Crystal	Space group	System	Theory	Result	measured
MoN<sub>2</sub>Ti	P-6m2	+2.4% axial strain along [1-100] at fixed cross-section	PET-OMat-S (machine-learned potential)	energy relative to the unstrained cell 8.324 meV/atom; uniaxial stress, positive in tension 11.06 GPa	-
Na2Si2O5	P4/mmm	+1% biaxial strain in the (100) plane	HSEsol	calculated smallest direct gap 4.544 eV	-
BrIn<sub>2</sub>Sb	P-6m2	under 1 GPa pressure	PBE+D3(BJ)	density 6.208 g/cm³; mean distance to the nearest neighbour 2.918 Å; shortest distance from Sb to its first shell of neighbours 2.963 Å; longest distance from Sb to its first shell of neighbours 2.963 Å; change in volume -29.31 %	-
CdHg<sub>3</sub>Mg<sub>2</sub>O<sub>6</sub>	R3	-	r2SCAN	volume 15.2 Å³ per atom	-
cubic perovskite CsF<sub>3</sub>Sr	-	-	WC	calculated smallest direct gap 6.396 eV	-
NaO<sub>4</sub>RbSe	P-3m1	-	MACE-MPA-0+D3(BJ) (machine-learned potential)	lowest optical phonon at the zone centre (negative if imaginary) -39.34 cm⁻¹	-
ClO<sub>8</sub>Pb<sub>2</sub>Se<sub>2</sub>V	P2<sub>1</sub>	under 6 GPa pressure	r2SCAN	hole mass (harmonic mean over directions) 3.896 m_e	-
AlCl₃	C2/m, monoclinic	+0.75% (001) biaxial strain	PBE+D3(BJ)	lattice constant a 5.988 Å; lattice constant b 10.37 Å; lattice constant c 6.184 Å; density 2.431 g/cm³; mean distance to the nearest neighbour 2.337 Å; shortest distance from Cl to its first shell of neighbours 2.337 Å	AlCl3 (C2/m): a = 5.914, b = 10.234, c = 6.148 Å (diffraction structure refinement, on the paper's own axes); unstrained AlCl3 (C2/m): density 2.4 g/cm³ (293 K, from specific gravity)
CInZr<sub>2</sub> MAX phase	-	-	vdW-DF-cx	density of states within about 0.2 eV of the Fermi level 0.290 states/eV per atom	-
Lu2InGaO6	P-6m2	-	SevenNet-0 (machine-learned potential)	bulk modulus 158 GPa	-
NbO<sub>6</sub>Pb<sub>2</sub>Ti	P4/mmm	(001) plane strained biaxially by -0.75%	MACE-MPA-0 (machine-learned potential)	volume 13.2 Å³ per atom	-
C<sub>3</sub>Si<sub>2</sub>Zn<sub>2</sub>	R3m	-	PBEsol	volume 11.1 Å³ per atom	-